Simulation summary

Formula  Symmetry  System  Functional  Remark  Result  expt.
C4H8Cl2CoO2  C2/c  -  r2SCAN+rVV10  -  maximum phonon wavenumber 3129 1/cm; DOS-weighted average phonon frequency ω_av 1104 1/cm; Debye temperature from the first moment of the phonon density of states 2118 K; largest phonon band gap 1514 1/cm; ZPE 205.3 meV atom⁻¹; constant-volume specific heat (Cv, 298 K) 0.800 J/(g K)  -
KCr3Se3  P63/m  calculated at 300 K  DFT (r2SCAN)  -  median group velocity of heat-carrying phonons along the direction of lowest thermal conductivity 1.1 km s⁻¹; median lifetime of heat-carrying phonons along the direction of lowest thermal conductivity 16 ps  -
Cr2SeS3  P3m1  -  r2SCAN+rVV10  -  DOS-weighted average phonon frequency ω_av 257 1/cm; Debye temperature from the first moment of the phonon density of states 493 K; largest phonon band gap 0 1/cm; ZPE 47.8 meV atom⁻¹; constant-volume specific heat (Cv, 298 K) 0.466 J/(g K)  -
Hg2Cd3SeS4  I-4m2  electrons  r2SCAN + spin-orbit coupling  The undoped crystal's own electrons and holes change the coefficient by 10 μV/K or more up to 10¹⁸ per cm³ at 900 K, and the second set's often at heavier doping and lower temperature too. Those values hang on the gap, and on giving electrons and holes the same relaxation time. r2SCAN usually makes a gap too narrow. HSE06 gives these bands a gap of 0.99 eV  Seebeck coefficient S at T = 900 K and doping concentration 1e+18 cm⁻³ -233 uV/K; Seebeck coefficient S at T = 900 K and doping concentration 1e+19 cm⁻³ -166 uV/K; Seebeck coefficient S at T = 900 K and doping concentration 1e+20 cm⁻³ -59 uV/K  -
MnF3  C2/c  -  r2SCAN+U  -  constant-volume specific heat (Cv, 298 K) 0.738 J/(g K)  -
HfAuGa  F-43m  -  DFT (r2SCAN)  -  mean phonon frequency ⟨ω⟩ for Hf atoms 130 1/cm; mean phonon frequency ⟨ω⟩ for Au atoms 121 1/cm; mean phonon frequency ⟨ω⟩ for Ga atoms 161 1/cm  -
Ba2SrO3  Fddd  hole carriers  r2SCAN + spin-orbit coupling  -  maximum power factor divided by relaxation time at 300 K 42 ×10¹⁰ W/(m K² s); maximum power factor divided by relaxation time at 600 K 56 ×10¹⁰ W/(m K² s); maximum power factor divided by relaxation time at 900 K 62 ×10¹⁰ W/(m K² s)  -
LaPaN2Te  I4mm  -  DFT (r2SCAN)  -  mean La on-site force constant 191 N/m; mean Pa on-site force constant 297 N/m; mean N on-site force constant 179 N/m; mean Te on-site force constant 57 N/m  -
CdInPSe  R3m  -  r2SCAN and r2SCAN+rVV10  signs depend on the cell's orientation  linear electro-optic coefficient r33 -3.99 pm/V; linear electro-optic coefficient r22 2.46 pm/V; linear electro-optic coefficient r51 1.90 pm/V; linear electro-optic coefficient r13 1.76 pm/V  -
Cu2ZnSiSe2S2  C2  calculated at 300 K  DFT (r2SCAN)  -  grain-interior phonon thermal conductivity parallel to a at 100 nm grain size 2.3 W/mK; lattice thermal conductivity κ_L of an individual 100 nm crystallite along the b axis 2.4 W/mK; κ_L along c in a single 100 nm grain 2.5 W/mK  -
beta-Ca2SiO4  P21/c  calculated at 600 K  DFT (r2SCAN)  -  median mean free path (MFP) of heat-conducting phonons 5.1 nm; median phonon group velocity (heat-carrying modes) 3.6 km s⁻¹; median lifetime of heat-carrying phonons 1.2 ps  -
BaGeTeO6  P-6c2  -  DFT (r2SCAN)  -  max. thickness-shear k² 0.2 %; maximum effective transverse piezoelectric coefficient e_31,f 0.13 C m⁻²; energy harvesting figure of merit in the optimum orientation 0.2 GPa  -
Na2Pd(SeO4)2  P-1  n-type carriers  r2SCAN + spin-orbit coupling  The electrons are so heavy that they may hop rather than move in bands, which the calculation assumes  Seebeck coefficient S at T = 900 K and doping concentration 1e+18 cm⁻³ -806 uV/K; Seebeck coefficient S at T = 900 K and doping concentration 1e+19 cm⁻³ -607 uV/K; Seebeck coefficient S at T = 900 K and doping concentration 1e+20 cm⁻³ -408 uV/K; Seebeck coefficient S at T = 900 K and doping concentration 1e+21 cm⁻³ -205 uV/K  -
ZrSn2  Fddd  -  DFT (r2SCAN)  without LO-TO splitting  maximum zone-center phonon frequency (no LO-TO splitting) 214 1/cm  -
AgTeO3  P21/m  -  DFT (r2SCAN)  -  heat of formation -0.80 eV atom⁻¹  -
Ag3(AsO4)2  P21/c  -  DFT (r2SCAN)  -  rms vibrational amplitude of silver along a single axis at T = 298 K 0.117 angstrom; rms vibrational amplitude of arsenic along a single axis at T = 298 K 0.095 angstrom; rms vibrational amplitude of oxygen along a single axis at T = 298 K 0.121 angstrom  -
alpha-Nb2C  Pnma  n-type carriers  r2SCAN + spin-orbit coupling  The undoped crystal's own electrons and holes change the coefficient by 10 μV/K or more up to 10²¹ per cm³ at 300 K, up to 10²¹ at 600 K and up to 10²¹ at 900 K, and the second set's often at heavier doping and lower temperature too. Those values hang on the overlap, and on giving electrons and holes the same relaxation time. r2SCAN can close a real gap  maximum power factor divided by relaxation time at 300 K 9.4 ×10¹⁰ W/(m K² s); maximum power factor divided by relaxation time at 600 K 27 ×10¹⁰ W/(m K² s); maximum power factor divided by relaxation time at 900 K 37 ×10¹⁰ W/(m K² s)  -
57R-SiC  R3m  -  DFT (r2SCAN)  without LO-TO splitting  maximum zone-center phonon frequency (no LO-TO splitting) 971 1/cm  SiC (3-layer polytype, F-43m): highest zone-centre phonon = 795 cm⁻¹ (Raman)
V5Se4  C2/m  -  DFT (r2SCAN)  -  magnetization M 0.00 μB/atom  -
K3Cu(CN)4  R3c  -  DFT (r2SCAN)  -  largest linear electro-optic coefficient 1.93 pm/V; maximum n³r 7.62 pm/V; max. EO figure of merit n³r/ε_r (ε_r parallel to the field) 1.44 pm/V  -
Cs3Fe2S4  Pnma  -  r2SCAN+rVV10  -  mean Cs on-site force constant 34 N/m; mean Fe on-site force constant 164 N/m; mean S on-site force constant 103 N/m  -
Mg2Ir5ZnB2  P4/mbm  -  DFT (r2SCAN)  -  mean Mg on-site force constant 99 N/m; mean Ir on-site force constant 233 N/m; mean Zn on-site force constant 182 N/m; mean B on-site force constant 176 N/m  -
ZnMnIn2O6  R3  -  r2SCAN+U  without LO-TO splitting  maximum zone-center phonon frequency (no LO-TO splitting) 634 1/cm  -
Na8As2Se  C2/m  -  r2SCAN+rVV10  -  phonon free energy F_ph(50 K) 25 meV atom⁻¹; phonon free energy F_ph(100 K) 20 meV atom⁻¹; phonon free energy F_ph(200 K) -4 meV atom⁻¹; phonon free energy F_ph(298 K) -38 meV atom⁻¹; phonon free energy F_ph(600 K) -188 meV atom⁻¹; phonon free energy F_ph(1000 K) -446 meV atom⁻¹  -
PtSe2F  P-1  calculated at 300 K  r2SCAN+rVV10  -  median group velocity of heat-carrying phonons along the direction of lowest thermal conductivity 0.86 km s⁻¹; median lifetime of heat-carrying phonons along the direction of lowest thermal conductivity 22 ps  -
BaCaMgAsP  Cmc21  -  HSE06 + spin-orbit coupling  -  Seebeck coefficient along a at zero doping and T = 600 K -891 uV/K; Seebeck coefficient along a at zero doping and T = 900 K -638 uV/K; S_b (undoped, 600 K) -456 uV/K; S_b (undoped, 900 K) -371 uV/K; thermopower S (undoped, c direction, 600 K) 640 uV/K; thermopower S (undoped, c direction, 900 K) 441 uV/K  -
AgMg2InTe4  I-42m  calculated at 300 K  r2SCAN+rVV10  -  frequency below which phonons contribute 50% of κ_L in 100 nm grains 30 1/cm; frequency below which phonons contribute 90% of κ_L in 100 nm grains 80 1/cm  -
Co2GeS4  Fd-3m  -  DFT (r2SCAN)  -  mean Co on-site force constant 167 N/m; mean Ge on-site force constant 145 N/m; mean S on-site force constant 125 N/m  -
Ti5Te4  I4/m  Ti 2p core level, reference: titanium, in space group 194  DFT (r2SCAN)  -  BE relative to E_F 453.22 eV; shift in binding energy -0.58 eV; initial-state shift -0.16 eV; screening contribution to the core-level shift -0.42 eV  -
MgO2  Pa-3  hole carriers  HSE06 + spin-orbit coupling  -  Seebeck coefficient S at T = 600 K and doping concentration 1e+18 cm⁻³ 841 uV/K; Seebeck coefficient S at T = 600 K and doping concentration 1e+19 cm⁻³ 643 uV/K; Seebeck coefficient S at T = 600 K and doping concentration 1e+20 cm⁻³ 444 uV/K; Seebeck coefficient S at T = 600 K and doping concentration 1e+21 cm⁻³ 248 uV/K  -
Ba2SnTe2S2  P21/m  -  HSE06 + spin-orbit coupling  -  intrinsic Seebeck coefficient at 600 K with DOS scattering -395 uV/K; intrinsic Seebeck coefficient at 900 K with DOS scattering -341 uV/K  -
1T-SnSe2  P-3m1  at 600 K  r2SCAN+rVV10  -  median mean free path (MFP) of heat-conducting phonons 15 nm; median phonon group velocity (heat-carrying modes) 2.3 km s⁻¹; median lifetime of heat-carrying phonons 5.1 ps  -